First-principles data

fcc Ta by LDA → V/N 17.7 Å³/atom [measured: Ta (P-421m): volume 18.34 Å³/atom (diffraction)]
TiNbCo₆ in P4/mmm, +1% [001] uniaxial strain by PBEsol → V/N 11.2 Å³/atom